DFT (PBEsol) gives monoclinic Nb2YLaO8 in C2, #5 a computed largest gap near EF of 3.561 eV and a computed occupied-unoccupied gap of 3.561 eV.
HSE06@PBE predicts that monoclinic ordered In0.5Ga0.5AlO3 in Cm, #8 has a computed largest gap near EF of 4.252 eV and a computed occupied-unoccupied gap of 4.252 eV.
RPBE predicts that a neutral Bi vacancy in rhombohedral BiAlO3 in R3c (40-atom cell) has a computed largest gap near EF of 3.361 eV and a computed occupied-unoccupied gap of 0.000 eV.
In the lab, Hf0.5Ti0.5O2 (orthorhombic, Pbcn) shows an optical gap of 3.42 eV (film, annealed, indirect allowed transition, XPS Hf:Ti 0.38:0.62, optical absorption). TPSS gives the point defect Li_i⁰ in tetragonal ordered Hf0.5Ti0.5O2 in P-42_1m, #113 (24-atom host supercell) a computed largest gap near EF of 2.791 eV and a computed occupied-unoccupied gap of 0.000 eV.
Experiment gives undoped GaP0.2As0.8 (alloy, F-43m) a band gap of 1.65 eV (300 K, direct, electroreflectance). DFT (LDA) gives a neutral Ga vacancy (site 4 of 5) in Ga5PAs4 in Cm (30-atom cell) a computed largest gap near EF of 0.279 eV and a computed occupied-unoccupied gap of 0.000 eV.
DFT (LDA) predicts that the point defect Va_S⁰ (next to 3 Mg and 3 Pb) in triclinic ordered MgPbS0.5Se1.5 in P1, #1 (32-atom host supercell) has a computed largest gap near EF of 0.386 eV and a computed occupied-unoccupied gap of 0.386 eV.
When unstrained BeSe (F-43m) is measured, the band gap is 4.2 eV. HSE06@PBE predicts that BeSe in P63mc (under -3% of biaxial strain in the (0001) plane) has a computed largest gap near EF of 3.590 eV and a computed occupied-unoccupied gap of 3.590 eV.
DFT (PBE) predicts that the point defect Sb_Al⁰ in orthorhombic ordered In0.5Al0.5P0.5Sb0.5 in Pmm2, #25 (32-atom host supercell) has a computed largest gap near EF of 0.295 eV and a computed occupied-unoccupied gap of 0.295 eV.
revTPSS gives the point defect Se_S⁰ (site 3 of 6) in trigonal ordered SnS1.5Se0.5 in P3m1, #156 (36-atom host supercell) a computed largest gap near EF of 0.662 eV and a computed occupied-unoccupied gap of 0.662 eV.
PBEsol+D3(BJ) predicts that trigonal AlGa2PAs2 in P3m1, #156 has a computed largest gap near EF of 0.982 eV and a computed occupied-unoccupied gap of 0.982 eV.
RPBE gives the point defect P_Te (next to 3 Cd and 1 Mg) in rhombohedral ordered Mg0.5Cd0.5Te in R3m, #160 (+0.75% biaxial strain in the (0001) plane (cubic {111}), 1 in 14 substituted) a computed largest gap near EF of 1.341 eV and a computed occupied-unoccupied gap of 0.000 eV.
r2SCAN0 gives rhombohedral Zr3Si3N8 in R3, #146 a computed largest gap near EF of 4.662 eV and a computed occupied-unoccupied gap of 4.662 eV.
Experiment gives Si0.5Ge0.5 (alloy, amorphous) an optical gap of 1.45 eV (film, hydrogenated a-Si,Ge:H, about 50 at.% Ge, glow discharge, Tauc plot). GFN1-xTB (tight binding) gives triclinic ordered Si0.5Ge0.5 in P1, #1 a computed largest gap near EF of 0.290 eV and a computed occupied-unoccupied gap of 0.290 eV.
DFT (PBE) predicts that YScAlN3 in P3m1 has a computed largest gap near EF of 0.336 eV and a computed occupied-unoccupied gap of 0.336 eV.
In experiments on LiO (P63/mmc), the optical gap is 3.0 eV (powder, 295 K, UV/Vis diffuse reflectance). DFT (PBE) gives hexagonal LiO in P-62m, #189 a computed largest gap near EF of 2.008 eV and a computed occupied-unoccupied gap of 2.008 eV.
HSE06@PBE gives the point defect H_i⁰ in trigonal ordered MgS0.25Te0.75 in P3m1, #156 (32-atom host supercell) (remark: doubtful) a computed largest gap near EF of 1.223 eV.